sulvanite-type Cu3TaSe4 [P-43m], +0.8% uniaxial strain along [111]
functional: r²SCAN
a-axis lattice constant: 5.674 Å
crystal density: 6.250 g/cc
mean nearest-neighbour distance: 2.445 Å
minimum first-shell coordination distance d<sub>min</sub> of Se: 2.442 Å
longest Se bond length in the first coordination shell: 2.457 Å
average transverse strain: -0.207 %
experiment: unstrained Cu3TaSe4 (P-43m): a = 5.66 Å (powder, X-ray diffraction)

Sc6InN7 [R-3m]
functional: PBE
a-axis lattice constant: 3.215 Å
unit cell dimension c: 54.84 Å
crystal density: 4.897 g/cc
mean nearest-neighbour distance: 2.262 Å

zinc metastannate [C2/m, no. 12], biaxially strained by -0.8% in the (100) plane
functional: PBE
a-axis lattice constant: 13.14 Å
b-axis length: 3.250 Å
unit cell dimension c: 6.125 Å
crystal density: 6.069 g/cc
mean nearest-neighbour distance: 1.986 Å
minimum first-shell coordination distance d<sub>min</sub> of Zn: 1.935 Å

Sc2Se2Te, sheet
functional: PBEsol
a-axis lattice constant: 3.932 Å
mean nearest-neighbour distance: 2.677 Å
geometric thickness (center to center of the outermost atoms): 6.443 Å
minimum first-shell coordination distance d<sub>min</sub> of Se: 2.596 Å
longest Se bond length in the first coordination shell: 2.596 Å

LiEuPb [P63mc]
functional: PBE+U
a-axis lattice constant: 10.09 Å
unit cell dimension c: 7.876 Å

PdNiGeSi [Pmm2]
functional: PBEsol
a-axis lattice constant: 3.271 Å
b-axis length: 3.307 Å
unit cell dimension c: 4.973 Å
crystal density: 8.205 g/cc
mean nearest-neighbour distance: 2.440 Å

zinc germanium nitride [P2<sub>1</sub>/c, no. 14], biaxially strained by +1.5% in the (001) plane
functional: PBEsol
a-axis lattice constant: 5.565 Å
b-axis length: 6.478 Å
unit cell dimension c: 5.427 Å
crystal density: 5.638 g/cc
mean nearest-neighbour distance: 1.905 Å
minimum first-shell coordination distance d<sub>min</sub> of Zn: 1.992 Å

In<sub>5</sub>Cl<sub>9</sub> [R-3c, no. 167], biaxially strained by +1.2% in the (0001) plane
functional: PBEsol
a-axis lattice constant: 12.38 Å
unit cell dimension c: 17.32 Å
crystal density: 3.867 g/cc
mean nearest-neighbour distance: 2.648 Å
minimum first-shell coordination distance d<sub>min</sub> of Cl: 2.429 Å
longest Cl bond length in the first coordination shell: 2.656 Å
experiment: unstrained In5Cl9 (R-3c): a = 12.343, c = 17.831 Å (diffraction)

B1 potassium fluoride
functional: PBEsol
a-axis lattice constant: 5.310 Å
crystal density: 2.578 g/cc
mean nearest-neighbour distance: 2.655 Å
minimum first-shell coordination distance d<sub>min</sub> of F: 2.655 Å
longest F bond length in the first coordination shell: 2.655 Å
experiment: a = 5.34 Å (298 K), density 2.49 g/cm³ (293 K)

MoNiCuAl [Pmmm], -0.5% biaxial strain in the (001) plane
functional: PBEsol
a-axis lattice constant: 3.639 Å
b-axis length: 3.679 Å
unit cell dimension c: 3.822 Å
crystal density: 7.957 g/cc
mean nearest-neighbour distance: 2.587 Å
minimum first-shell coordination distance d<sub>min</sub> of Cu: 2.587 Å

ordered Hf<sub>0.5</sub>Ti<sub>0.5</sub>O<sub>2</sub> [P-4m2, no. 115]
functional: PBEsol
a-axis lattice constant: 3.467 Å
unit cell dimension c: 5.112 Å
crystal density: 7.846 g/cc
mean nearest-neighbour distance: 1.977 Å
experiment: Hf0.5Ti0.5O2 (Pbcn): density 7.21 g/cm³

GeSi2N4 [Imma]
functional: PBEsol
a-axis lattice constant: 5.584 Å
b-axis length: 5.604 Å
unit cell dimension c: 7.915 Å
crystal density: 4.956 g/cc
mean nearest-neighbour distance: 1.827 Å

In<sub>2</sub>AlN<sub>3</sub> [P-3m1, no. 164]
functional: PBEsol
a-axis lattice constant: 3.147 Å
unit cell dimension c: 7.794 Å
crystal density: 7.419 g/cc
mean nearest-neighbour distance: 2.201 Å

GeSiO4 [F-43m]
functional: PBE
a-axis lattice constant: 7.724 Å
crystal density: 2.374 g/cc
mean nearest-neighbour distance: 1.635 Å

Na<sub>4</sub>AuBiS<sub>4</sub> [C2/m, no. 12], -2.4% uniaxial strain parallel to [010]
functional: PBEsol
a-axis lattice constant: 13.96 Å
b-axis length: 3.776 Å
unit cell dimension c: 11.24 Å
crystal density: 4.373 g/cc
mean nearest-neighbour distance: 2.650 Å
minimum first-shell coordination distance d<sub>min</sub> of Bi: 2.753 Å

Tb<sub>2</sub>VB<sub>4</sub> [Ibam, no. 72]
functional: PBE
a-axis lattice constant: 8.332 Å
b-axis length: 10.05 Å
unit cell dimension c: 5.239 Å